Computed values

Q: What does DFT-PBEsol give for Co6Zn3Si2Ge [Cmmm] (-1% biaxial strain in the (001) plane)?
A: The V/N is 11.0 Å3/atom.

Task: estimate the MS-PBEl result for Cs₂BiOF₅ [I4mm].
Answer: V/N 25.6 Å3/atom

Q: What does SevenNet-l3i5 (machine-learned potential) give for In₃As₂S [P3̄m1]?
A: The V/N is 23.1 Å3/atom.

Task: estimate the rVV10 result for Mo₂SSe₃ [C2/m].
Answer: V/N 20.6 Å3/atom

Q: What does DFT-PBEsol give for Fe₂NiGa [F4̄3m]?
A: The V/N is 11.4 Å3/atom.
As measured, Fe2NiGa (Fm-3m) has a volume of 12.07 Å³/atom (diffraction).

Task: estimate the rev-vdW-DF2 result for Cd3Zn2Se3STe [Cm] (+2% uniaxial strain along [010]).
Answer: V/N 27.6 Å3/atom

Task: estimate the PET-MAD-S 1.6+D3(BJ) (machine-learned potential) result for Sc₂Se₃ [P2₁/m].
Answer: V/N 24.1 Å3/atom

Q: What does DFT (r2SCAN) give for Ga₅AlN₄As₂ [P3m1]?
A: The V/N is 15.2 Å3/atom.

Q: What does AM05 give for BeMgCd₂Te₄ [Cm]?
A: The V/N is 31.0 Å3/atom.

Q: What does DFT-PBEsol give for YRu₂GeAs [I4mm] (remark: doubtful: it relaxed to a cell whose proportions differ from the given one's by over 8%)?
A: The V/N is 17.2 Å3/atom.

Task: estimate the PET-MAD-S 1.6 (machine-learned potential) result for SnCdS₂ [P3̄m1].
Answer: V/N 22.6 Å3/atom

Q: What does r2SCAN+D3(BJ) give for BaB₂GeO₆ [R3̄]?
A: The V/N is 11.6 Å3/atom.